Computed values

With PBEsol, we obtain for orthorhombic perovskite potassium niobate a volume per atom of 12.8 Å3/atom. Experimentally, it has a volume of 12.94 Å³/atom (diffraction).
Calculations on C15 ZrFe2 (Fd-3m) (-0.5% biaxial strain in the (001) plane) with SevenNet-0 (machine-learned potential) yield a strain energy per atom of 0.450 meV/atom and an average in-plane stress (tensile positive) of -0.996 GPa.